Formula; Symmetry; Case; Method; Volume [Å³ per atom]; observed
C12H12S4; P21/c; at 1 GPa; HSE06+D3(BJ); 9.5; C12H12S4 (P21/c) at ambient pressure: volume 10.66 Å³/atom (296 K, diffraction)
zinc-blende ZnS; F-43m; -; GGA-PBEsol; 19.2; volume 19.09 Å³/atom (diffraction)
Ti3VC2P2; P-3m1; +1.2% uniaxial strain along [0001]; r²SCAN; 12.2; -
ZrRe3S5Te3; P3m1; -; rev-vdW-DF2; 20.9; -
SrPd2In; R-3m; -; r²SCAN; 24.1; -
Mn5Pd; Pmmm; -; GGA-PBEsol; 11.1; -
BiVF6; Fm-3m; -; PET-OMat-S (machine-learned potential); 19.3; -
Cu2As2O2SSe; P4mm; -; r²SCAN+D3(BJ); 13.9; -
CuAgCdGeSe2Te2; P1; -; r²SCAN; 27.4; -
C14H10N4O4; P-1; at 1 GPa; r²SCAN+D3(BJ); 9.5; C14H10N4O4 (P-1) at ambient pressure: volume 10.53 Å³/atom (298 K, diffraction)
FeCo2B; Pnma; -0.5% biaxial strain in the (100) plane; GGA-PBEsol; 9.1; -
Pb2Cd3SeTe4; I4mm; at 4.5 GPa; GGA-PBEsol; 26.7; -
Rh3Ga; Fm-3m; -; r²SCAN; 14.1; -
Na2CN2; C2/m; -; r²SCAN; 12.7; -
CdSn2S3; I4/mmm; -; r²SCAN; 23.7; -
MgGeIn2Ga2O8; Cm; -; HSE; 11.8; -
MoP2; Cmc21; -; HSE; 14.4; -
tausonite (SrTiO3); -; -; r²SCAN; 11.9; volume 11.91 Å³/atom (diffraction)
Sc2In2Al3N7; Cm; -0.8% strain applied along the [010] axis; r²SCAN; 10.5; -
Ga3Se3S; R-3m; -; LDA; 21.0; -
Ba3Bi2N7; I4/mmm; -; GGA-PBEsol; 17.6; -
AlB3As4; R3m; -; GGA-PBEsol; 15.7; -
Pb5SO8; P21/c; -; PET-OMAD-S (machine-learned potential); 17.7; volume 17.52 Å³/atom (diffraction)
C2HgN2Se2; P21/c; -2% uniaxial strain along [010]; HSE06+D3; 22.4; -